DFT results

formula	symmetry	system	theory	remark	result	lab value
barium cobalt manganese oxide (BaCoMn2O6)	C2/m	-	PBE+U	-	formation energy per atom -2.03 eV atom⁻¹	-
Sr2ZrSnO6	C2/m	-	PBE	-	cell parameter a 10.04 Å; unit-cell edge length b 5.818 Å; c lattice constant 5.835 Å; volumetric mass density 5.751 g/cm³; ⟨d_NN⟩ 2.174 Å; β angle of the conventional unit cell 125.4 °	-
Ag2CuIn intermetallic	Pmn21	-	PET-OMAD-S (machine-learned potential)	-	lowest Γ-point phonon frequency excluding acoustic modes (imaginary reported as negative) 56.08 1/cm	-
α-silicon nitride	P31c	+5.4% shear strain between [0001] and [1-100]	PBE	-	calculated minimum direct band gap 4.554 eV	unstrained Si3N4 (P31c): optical gap 5.6 eV (powder, diffuse reflectance edge)
anatase hafnia	-	-3% biaxial strain in the (001) plane	GW (G0W0 from PBE)	-	calculated bandgap 6.54 eV	unstrained HfO2 (phase not stated): band gap 5.8 eV (approximate)
B2 AlRu	Pm-3m	on the lattice of TiRu	WC	-	density of states N(E) averaged over approximately E_F ± 0.2 eV 0.870 states/eV per atom; average Fermi velocity 5.159 10⁵ m/s	-
lanthanum silver silicide (LaAg3Si2)	P6/mmm	-	PBE	-	formation energy per atom -0.13 eV atom⁻¹	-
Al3SbAs2	P3m1	-4.5% biaxial strain in the (0001) plane	LDA	-	energy relative to the unstrained structure 49.12 meV per atom; average of the two in-plane principal stresses (tension taken as positive) -7.670 GPa	-
potassium hexachlorotungstate(IV)	Fm-3m	+0.5% biaxial strain in the (001) plane	rev-vdW-DF2	-	density of states N(E) averaged over approximately E_F ± 0.2 eV 1.125 states/eV per atom	-
Mo6FeSe8	R-3	-	optB88-vdW	-	density of states N(E) averaged over approximately E_F ± 0.4 eV 0.596 states/eV per atom; spin polarization near E_F -12.73 %; maximum site-projected spin moment 2.995 Bohr magnetons	-
sodium bismuth sulfide	I41/amd	-	PBEsol	-	hole effective mass (harmonic mean over directions) 0.130 mₑ	-
211 MAX phase vanadium aluminum carbide	-	+2.4% uniaxial strain along [11-20]	SevenNet-l3i5 (machine-learned potential)	-	atomic volume 12.2 A^3/atom	-
strontium titanium tin oxide (Sr2TiSnO6)	P4/mcc	-	revPBE	doubtful: it includes the strain energy of another functional's geometry	configurational energy (I4/m ordering taken as zero) 7.423 meV per atom	-
Pb3ZrTi2O9	Cmmm	at 5 GPa	PBEsol	-	hole effective mass (harmonic mean over directions) 0.439 mₑ	-
ZrVN2	P4/mmm	-	MACE-MPA-0 (machine-learned potential)	-	B_0 230 GPa	-
Rb2ScAgCl6	P4/mmm	+3% uniaxial strain along [110]	PBEsol	-	atomic volume 27.7 A^3/atom	-
BeY3PS4	P-43m	-1.5% biaxial strain in the (001) plane	PW91	-	atomic volume 22.3 A^3/atom	-
Ga3B3N5As	Cm	+0.8% uniaxial strain along [100]	PBE	-	electron effective mass m* 0.35 mₑ	-
MnBi2P2I2	R-3m	-1.5% biaxial strain in the (0001) plane, other dimensions held	LDA	-	maximum site-projected spin moment 3.868 Bohr magnetons; energy relative to the unstrained structure 4.127 meV per atom; average of the two in-plane principal stresses (tension taken as positive) -1.696 GPa	-
Hf2Cr3Ru intermetallic	P63/mmc	-	PBE	-	magnetic moment per atom 0.00 μ_B/atom	-
InSbS3	-	two-dimensional (2D) nanosheet	PBEsol	-	⟨d_NN⟩ 2.627 Å; thickness between the outermost atoms 6.144 Å; cell parameter a 3.841 Å; average first-shell bond length around the S site 2.705 Å	-
Ga2Al2GeO8	Cm	-	PBE	-	shortest Al nearest-neighbour distance 1.772 Å; distance from aluminum to the furthest atom in its first coordination sphere 2.007 Å	-
ZrSSe	P3m1	-	PBE+D3(BJ)	-	calculated minimum direct band gap 0.650 eV	-
silver indium gallium oxide (Ag2InGaO4)	P-6m2	-	MACE-MPA-0 (machine-learned potential)	-	formation energy per atom -1.24 eV atom⁻¹	-